At the rVV10 level, P1 Se2 Ti1 Zr1 in No. 10 shows an E_f of -1.2 eV atom⁻¹. At the GGA-PBEsol level, Ir6 Rh1 Ti1 in No. 225 shows an electron-phonon resistivity at 300 K of 8 μΩ-cm. According to rVV10, Pt1 S4 Se2 Te2 Ti3 in No. 1 has an E_f of -0.9 eV atom⁻¹. According to GGA-PBEsol, Cd1 Hg2 Mg1 Se4 in No. 156 has an E_f of -0.5 eV atom⁻¹. According to HSE12s, Ba2 Bi2 Cu1 Li1 in No. 187 has a theoretical band-gap energy of 0.5 eV. According to HSE, Al5 As3 In1 P3 in No. 156 has an atomic volume of 23 Å^3/atom. According to HSE, C1 O1 Zr2 in No. 166 has a lowest zone-center optical phonon frequency (negative if imaginary) of 183.9 cm-1. According to optB88-vdW, Au1 Bi1 Cu2 Se4 in No. 121 (remark: doubtful: it includes the strain energy of another functional's geometry) has an E_f of -0.1 eV atom⁻¹. At the GGA-PBEsol level, Ta3Nb2Zn in P4/mmm shows a D(E) averaged from about 0.2 eV below to about 0.2 eV above E_F of 0.937 states/eV per atom, an isotropic shear modulus μ (Hill approximation) of 58.60 GPa, a Hill-averaged Young's modulus of 159.1 GPa, an elastic stiffness constant C11 of 249.7 GPa, an elastic stiffness constant C12 of 175.6 GPa and an elastic stiffness constant C13 of 138.8 GPa. At the WC level, As2 Bi1 Ca3 H3 Zn3 in No. 146 shows an effective mass of electrons of 0.27 m_e. According to PET-OMat-S (machine-learned potential), MgSc2N in P63/mmc has a K_0 of 74 GPa. At the HSE level, Mg2 Se4 Te1 Zn3 in No. 160 (uniaxial strain ε = -2.4% along [1-100]) shows a mean transverse strain ε_trans of 0.723 %. At the GGA-PBEsol level, C1 Cl1 O2 Pb1 in No. 12 (under biaxial strain of -1% in the (010) plane) shows an atomic volume of 16 Å^3/atom. According to rVV10, Hf1 S3 Se5 V3 in No. 156 (remark: without LO-TO splitting) has a maximum zone-center phonon frequency (no LO-TO splitting) of 330 cm-1. At the r²SCAN level, gamma′-Ni3Al (under biaxial strain of +2.4% in the (110) plane) shows a magnetization M of 0.2 μ_B/atom. Experimentally, unstrained Ni3Al (L12, Pm-3m) has a saturation moment per atom of 0.0575 μB. According to r²SCAN, ordered Cd0.25Hg0.75Se in No. 160 (under an applied pressure of 0.5 GPa) has a theoretical band-gap energy of 0.0 eV. According to GGA-PBEsol, La1 Mg4 Y1 in No. 216 (under biaxial strain of -1.5% in the (110) plane) has an atomic volume of 26 Å^3/atom. At the r²SCAN level, Al2 Ga1 Sb3 in No. 21 shows a theoretical minimum direct energy gap of 1.090 eV. According to GGA-PBEsol, Ca2Ir3Si in R-3m has a ρλ figure of merit for basal-plane transport of 15.93 10⁻¹⁶ Ω m², a ρλ along the c-axis of 12.97 10⁻¹⁶ Ω m², a ν (Hill average) of 0.322, a longitudinal wave velocity of the polycrystalline aggregate of 4.720 km s⁻¹, a transverse elastic wave velocity in the polycrystal of 2.419 km s⁻¹ and a Debye temperature Θ_D from the average sound velocity of 314.2 K. At the r²SCAN level, In1 N4 Sc2 Y1 in No. 65 shows an isotropic shear modulus μ (Hill approximation) of 122.1 GPa, a Hill-averaged Young's modulus of 302.1 GPa, a ν (Hill average) of 0.238, a longitudinal wave velocity of the polycrystalline aggregate of 7.851 km s⁻¹ and a transverse elastic wave velocity in the polycrystal of 4.606 km s⁻¹. At the HSE level, Al2 As4 Ga3 P1 in No. 160 (uniaxial strain ε = -2.4% along [11-20]) (remark: without LO-TO splitting) shows a maximum zone-center phonon frequency (no LO-TO splitting) of 393 cm-1. At the AM05 level, Cd1 Ga1 In1 S2 Te2 in No. 1 shows an effective mass of electrons of 0.14 m_e. According to HSE, Al1 Ba2 Bi1 O6 in No. 225 (remark: doubtful: it includes the strain energy of another functional's geometry) has an E_f of -2.2 eV atom⁻¹. At the GGA-PBEsol level, Co1 La2 Si1 in No. 160 shows an elastic stiffness constant C44 of 3.52 GPa. At the GGA-PBEsol level, Ir1 Si1 Ta1 in No. 216 (uniaxial strain ε = -4.5% along [111]) shows an atomic volume of 17 Å^3/atom. In the lab, unstrained Ir1 Si1 Ta1 (Pnma) shows a volume of 14.64 Å³/atom (diffraction). At the GGA-PBEsol level, Hf1 Mo1 N3 Ti1 in No. 164 shows a lowest zone-center optical phonon frequency (negative if imaginary) of 78.29 cm-1. According to rev-vdW-DF2, body-centered cubic SeF6 has a lowest zone-center optical phonon frequency (negative if imaginary) of -41.98 cm-1. According to Stillinger-Weber (force field), Cd6SSeTe4 in P3m1 (remark: without LO-TO splitting) has a maximum zone-center phonon frequency (no LO-TO splitting) of 335 cm-1. At the optPBE-vdW level, HgSnSe in P3m1 shows a K_0 of 18 GPa. According to GGA-PBEsol, AlCo3Pt2 in P2/m has a density ρ of 13.18 g/cm³, an average nearest-neighbor distance of 2.517 Å, a lattice parameter a of 4.462 Å, a cell length b of 2.657 Å, a lattice constant c of 6.314 Å and a cell angle beta (conventional cell) of 90.45 degrees. According to r²SCAN, Ba1 Ca1 Fe1 O5 Sr1 in No. 44 (under an applied pressure of 8 GPa) (remark: doubtful: the cell isn't fully relaxed) has a theoretical band-gap energy of 0.0 eV. At the HISS level, Al3 Ga1 N3 P1 in No. 8 (under biaxial strain of +1.5% in the (010) plane) (remark: doubtful) shows a theoretical minimum direct energy gap of 0.907 eV.